Formula  Symmetry  Case  Functional  Remark  Result  measured
Li3Cd  Fm-3m  at the lattice parameters of Li3Au  LDA  -  incompressibility 50 GPa  -
Ga3AlAs4  Cm  Cm atomic arrangement with 46% mixed pairs  AM05  doubtful: it includes the strain energy of another functional's geometry  ΔE relative to the Pm configuration 0.226 meV/atom  -
monoclinic gallium(III) oxide  -  -  HSEsol  -  computed minimum direct band gap 3.697 eV  smallest direct gap = 4.9 eV (β, ARPES)
InSb (indium antimonide)  C2/m  -  PBEsol  -  density of electronic states g(E) within roughly 0.2 eV on either side of the Fermi level 0.513 states/eV per atom; average vF 11.54 10⁵ m/s  -
CoPd3GeSi3  Pm  -  PBE  -  cell parameter a 5.611 Å; unit-cell edge length b 3.386 Å; cell length c 6.142 Å; density 7.615 g cm⁻³; avg. NN distance rNN 2.401 Å; conventional-cell β 90.45 °  -
LiFeS2  C2/m  -1.5% isotropic strain within the (001) plane  PBEsol  doubtful  density of electronic states g(E) within roughly 0.4 eV on either side of the Fermi level 0.735 states/eV per atom  -
Cs6OBr4  R-3c  -1.5% isotropic strain within the (10-10) plane  PBE0  -  computed VBM–CBM gap 3.84 eV  -
Ba2TiSnO6  P4/mmm  uniaxial strain ε = +2.4% along [001]  r2SCAN  -  average volume per atom 13.6 Å³ per atom  -
Hf3ZrC3P  Pmmm  -  MACE-MPA-0 (machine-learned potential)  -  Hill-averaged shear modulus GH 136.2 GPa; aggregate Young's modulus Y (VRH) 333.8 GPa; ν (Hill average) 0.226; longitudinal wave velocity of the polycrystalline aggregate 6.102 km/s; transverse sound velocity vt of the polycrystalline aggregate 3.633 km/s; Debye temperature (elastic) 497.3 K  -
O3-sodium cobalt oxide  R-3m  P = 5 GPa  GW (G₀W₀@PBE)  -  computed minimum direct band gap 1.939 eV  -
BaPbTi2O6  Fm-3m  -  LDA  -  minimum optical phonon frequency ω_min at the Γ point (imaginary modes negative) -125.1 cm^-1  -
Cd2BeSeTe2  P3m1  -  revPBE+D3(BJ)  doubtful; without LO-TO splitting  top zone-centre optical mode 481 cm^-1  -
Li8GeO6  P63cm  uniaxial strain ε = -1% along [1-100]  PBEsol  -  electron effective mass 0.61 m0  -
B2NAs  P-6m2  -  rev-vdW-DF2  -  average volume per atom 13.4 Å³ per atom  -
NbZrGe2O8  P-4m2  -  SevenNet-l3i5 (machine-learned potential)  -  average volume per atom 11.1 Å³ per atom  -
SrMnSbF  P4/nmm  +1.5% isotropic strain within the (001) plane  PBEsol  -  average volume per atom 21.0 Å³ per atom  -
Mo3ReS5Se3  P3m1  +1.6% biaxial strain in the (0001) plane  PBE+D3(BJ)  -  cell parameter a 3.262 Å; cell length c 24.29 Å; density 6.462 g cm⁻³; avg. NN distance rNN 2.448 Å; shortest Re–neighbor distance in the first coordination shell 2.389 Å; maximum first-shell bond length around rhenium 2.390 Å  -
GaN (gallium nitride)  -  -  LDA  -  cell parameter a 3.154 Å; cell length c 5.143 Å; density 6.274 g cm⁻³; avg. NN distance rNN 1.929 Å; shortest Ga–X distance (X any atom) 1.929 Å  a = 3.19, c = 5.189 Å, density = 6.15 g/cm³ (298 K)
TlGaPAs  P3m1  uniaxial strain ε = -1% along [0001]  PBEsol  -  cell parameter a 4.105 Å; cell length c 6.766 Å; density 6.392 g cm⁻³; avg. NN distance rNN 2.480 Å; shortest P–neighbor distance in the first coordination shell 2.459 Å; maximum first-shell bond length around phosphorus 2.577 Å  -
SiBC  P-6m2  -  PET-OMat-S (machine-learned potential)  -  average volume per atom 10.2 Å³ per atom  -
HfZrTi2O8  Pm  -  PBE  -  average volume per atom 11.8 Å³ per atom  -
Li2PdO2  Immm  uniaxial strain ε = -1.5% along [010]  r²SCAN+rVV10  -  average volume per atom 10.1 Å³ per atom  unstrained Li2PdO2 (Immm): volume = 10.41 Å³/atom (diffraction)
Fe2SiP  Pmc21  ferromagnetic  r2SCAN  doubtful: it includes the strain energy of another functional's geometry  heat of formation -0.27 eV atom⁻¹  -
TiN (titanium nitride)  -  at the lattice parameters of HfN  SevenNet-0 (machine-learned potential)  without LO-TO splitting  top zone-centre optical mode 200 cm^-1  -